1. Cs2ZrO3 (space group Cmcm, #63): r2SCAN cell volume per atom 21.8 Å^3/atom
2. Zr2Ga3 (space group Fdd2, #43): r2SCAN cell volume per atom 17.9 Å^3/atom [experimental value: volume 17.85 Å³/atom (diffraction)]
3. Sc4Ga2O (space group I4/mmm, #139): r2SCAN cell volume per atom 18.5 Å^3/atom
4. Sr3PtSn3 (space group Imm2, #44): r2SCAN cell volume per atom 32.2 Å^3/atom
5. Rh4Ir5 (space group I4/mmm, #139): r2SCAN cell volume per atom 14.0 Å^3/atom
6. Ca2Pt3O8 (space group R-3m, #166): r2SCAN cell volume per atom 13.2 Å^3/atom [experimental value: volume 13.13 Å³/atom (diffraction)]
7. Sc2Hf3N4 (space group P-3m1, #164): r2SCAN cell volume per atom 12.8 Å^3/atom
8. MoFeP (space group Pnma, #62): PBEsol cell volume per atom 11.8 Å^3/atom
9. Hf3Ta2Ge3 (space group P63/mcm, #193): r²SCAN+rVV10 cell volume per atom 17.8 Å^3/atom
10. α-NaFeO2-type SrHfN2 (space group R-3m, #166): r²SCAN+rVV10 cell volume per atom 14.2 Å^3/atom
11. MoCoP2 (space group P63/mmc, #194): r2SCAN cell volume per atom 13.1 Å^3/atom
12. Sc2Ti4O9 (space group P-3c1, #165): r2SCAN cell volume per atom 10.8 Å^3/atom